Simulation summary

PBEsol gives Ta2Ti2CN3 (space group Cm) a heat of formation of -1.24 eV atom⁻¹.
HSE06@PBE gives a 2D slab of Hg2WO4 a theoretical bandgap of 4.01 eV.
PBE+D4 predicts that wurtzite CdSe has a V/N of 29.1 A^3/atom. Experimentally, it has a volume of 28.05 Å³/atom (diffraction).
vdW-DF2 predicts that NbSnO4 (space group Cmmm) (under an applied pressure of 6 GPa) has a near-Fermi-level density of states (DOS, window half-width ≈ 0.2 eV) of 0.291 states/eV per atom.
SevenNet-0 (machine-learned potential) predicts that ordered ScIn0.5Al0.5O3 (space group R3) has a C44 of 77.05 GPa, a Voigt-Reuss-Hill Poisson ratio ν_VRH of 0.310, a polycrystalline P-wave velocity of 7.593 km/s, a polycrystalline transverse sound velocity of 3.982 km/s and a Debye temperature from elastic wave velocities of 589.9 K.
RPBE gives SrAuAs (space group P63/mmc) (+3% biaxial strain in the (10-10) plane) (remark: doubtful: the k-mesh, or the interpolation on it, may be too coarse; without LO-TO splitting) a highest-frequency Γ mode without LO–TO splitting of 128 cm⁻¹.
LDA predicts that K2NiAs2 (space group Cmcm) (+2.4% (100) biaxial strain) has a unit-cell parameter a of 6.317 Å, a b of 13.85 Å, a cell parameter along the c axis of 5.749 Å, a mass per unit volume of 3.786 g cm⁻³, a mean NN distance of 2.685 Å and a minimum first-shell distance around K of 3.186 Å. Measurements on K2NiAs2 (Cmcm) find a = 6.606, b = 13.867, c = 5.745 Å (diffraction, on the paper's own axes).
PET-MAD-S 1.6 (machine-learned potential) predicts that InGaSnO5 (space group P2/m) (-1.5% (001) biaxial strain) has a V/N of 12.6 A^3/atom.